DFT results

GLLB-SC run on cubic InP (F-43m, No. 216), at 1.5 GPa finished: hole effective mass m_h* harmonically averaged over directions = 0.190 mₑ [experimental value: InP (sphalerite, F-43m) at ambient pressure: hole mass 0.4 m_e]
revTPSS run on Al1 In2 P2 Sb1 (I-4m2, No. 119) finished: hole effective mass m_h* harmonically averaged over directions = 0.144 mₑ
DFT-PBE run on Al1 B1 N2 (P-4m2, No. 115), +1% isotropic strain within the (110) plane finished: hole effective mass m_h* harmonically averaged over directions = 0.704 mₑ
DFT (LDA) run on Bi2 Ca1 Mg2 (P-3m1, No. 164), at 1 GPa finished: hole effective mass m_h* harmonically averaged over directions = 0.124 mₑ [experimental value: Bi2 Ca1 Mg2 (P-3m1) at ambient pressure: hole mass 0.46 m_e (single crystal, density-of-states mass from room-temperature Seebeck and Hall data)]
DFT-PBEsol run on Br4 K1 Li3 (Pm-3m, No. 221) finished: hole effective mass m_h* harmonically averaged over directions = 0.920 mₑ, G_H = 13.10 GPa, Young's modulus (Voigt–Reuss–Hill average) = 33.01 GPa, highest Gamma-point phonon wavenumber of the calculated cell = 236.6 cm-1, VRH Poisson's ratio = 0.260, longitudinal sound velocity v_l (polycrystalline) = 3.574 km/s
DFT-PBEsol run on ZnTe (F-43m), -1% biaxial strain in the (001) plane finished: hole effective mass m_h* harmonically averaged over directions = 0.185 mₑ, G_H = 24.18 GPa, Young's modulus (Voigt–Reuss–Hill average) = 63.13 GPa, strain energy = 1.653 meV atom⁻¹, VRH Poisson's ratio = 0.306 [experimental value: unstrained ZnTe (F-43m): shear modulus 23.5 GPa, Young's modulus 61.1 GPa, Poisson's ratio 0.3; unstrained ZnTe (zincblende, F-43m): hole mass 0.65 m_e]
DFT-PBEsol run on Al1 Ga1 N2 (R3m, No. 160), at 3 GPa finished: hole effective mass m_h* harmonically averaged over directions = 0.518 mₑ
mBJ run on rock-salt BaTe (Fm-3m), -1% biaxial strain in the (110) plane finished: hole effective mass m_h* harmonically averaged over directions = 0.470 mₑ
rev-vdW-DF2 run on beta-cristobalite-type GeO2 (I-42d, No. 122) (remark: doubtful) finished: hole effective mass m_h* harmonically averaged over directions = 5.261 mₑ
non-SCC DFTB (tight binding) run on c-BN, +1% isotropic strain within the (001) plane finished: hole effective mass m_h* harmonically averaged over directions = 0.637 mₑ, strain energy = 2.684 meV atom⁻¹, mean in-plane stress (negative in compression) = 6.632 GPa
DFT-PBEsol run on rock-salt CaS (Fm-3m, No. 225), under uniaxial strain of +2% in the [001] direction finished: hole effective mass m_h* harmonically averaged over directions = 0.478 mₑ, G_H = 40.73 GPa, Young's modulus (Voigt–Reuss–Hill average) = 99.01 GPa, strain energy = 3.361 meV atom⁻¹, σ_uniaxial (tensile > 0) = 2.335 GPa
PBE+D3 run on rock-salt SrS, +4.5% shear, axes [001] and [110] finished: hole effective mass m_h* harmonically averaged over directions = 0.560 mₑ, strain energy = 4.268 meV atom⁻¹, τ = 1.116 GPa
DFT (r2SCAN) run on cubic CdTe finished: hole effective mass m_h* harmonically averaged over directions = 0.206 mₑ [experimental value: hole mass 0.66 m_e (zincblende)]
WC run on Al3 As2 P1 (P3m1, No. 156), +1% isotropic strain within the (10-10) plane finished: hole effective mass m_h* harmonically averaged over directions = 0.278 mₑ
PW91 run on wurtzite AlN (P63mc, No. 186), -2.25% isotropic strain within the (0001) plane finished: hole effective mass m_h* harmonically averaged over directions = 0.877 mₑ
PBE+D2 run on Al1 As2 Ga2 P1 (I-4m2, No. 119) finished: hole effective mass m_h* harmonically averaged over directions = 0.177 mₑ